First-principles data

Q: What does GGA-PBE give for dolomite-type SrB2SnO6 [R-3]?
A: The lowest optical-branch frequency at the BZ center (negative for an imaginary mode) is 115.0 1/cm, the relative permittivity εr (electronic contribution, averaged over directions) is 3.207, the directionally averaged long-wavelength refractive index is 1.791 and the Δn (ne − no) is -0.150.

Q: What does r2SCAN+rVV10 give for Cs2TiF6 [P-3m1, #164] ((0001) plane strained biaxially by +0.75%)?
A: The theoretical direct band gap is 5.510 eV.

Task: estimate the BLYP result for a nanosheet of Fe2STe (uniaxial strain εyy = +1.2%, y in-plane and ⊥ shortest lattice vector).
Answer: density of states N(E) averaged over approximately EF ± 0.2 eV 0.706 states/eV per atom

Task: estimate the GFN1-xTB (tight binding) result for In2Al4NAs5 [P3m1, #156].
Answer: V/N 21 A^3/atom

Task: estimate the PBE+D3(BJ) result for Bi4O3S3 [C2, #5].
Answer: theoretical band gap 0.6 eV

Task: estimate the MACE-MPA-0 (machine-learned potential) result for RhCuAl2 [P4/mmm, #123].
Answer: V/N 13 A^3/atom

Q: What does r2SCAN0 give for Cd2Hg2ZnS5 [Imm2, #44]?
A: The theoretical band gap is 2.4 eV.

Q: What does GGA-PBEsol give for CuInO2 [P4mm, #99] (P = 9 GPa)?
A: The V/N is 11 A^3/atom.
As measured, CuInO2 (R-3m) at ambient pressure has a volume of 13.60 Å³/atom (diffraction).

Task: estimate the r2SCAN+D3(BJ) result for H2SeO4 [P212121].
Answer: lattice parameter a 4.567 angstrom, lattice constant b 8.073 angstrom, cell parameter along the c axis 8.221 angstrom, crystallographic density Dx 3.177 g/cm3 and mean NN distance 1.260 angstrom
When H2SeO4 (P212121) is measured, a = 4.623, b = 8.181, c = 8.542 Å (diffraction, on the paper's own axes) and the density is 2.95 g/cm³ (given as specific gravity).

Task: estimate the GGA-PBEsol result for Mg2Cd2TeSe3 [R3m, #160].
Answer: CBM effective mass 0.11 m0

Task: estimate the GGA-PBEsol result for Ni3Ag3Sn2 [Pm, #6] (+1.6% [100] uniaxial strain).
Answer: lattice parameter a 5.308 angstrom, lattice constant b 4.309 angstrom, cell parameter along the c axis 5.422 angstrom, crystallographic density Dx 9.886 g/cm3, mean NN distance 2.584 angstrom and shortest Ni–neighbor distance in the first coordination shell 2.498 angstrom

Q: What does PET-MAD-S 1.6 (machine-learned potential) give for In2Ga3AlSb6 [P3m1, #156]?
A: The C44 is 20.36 GPa.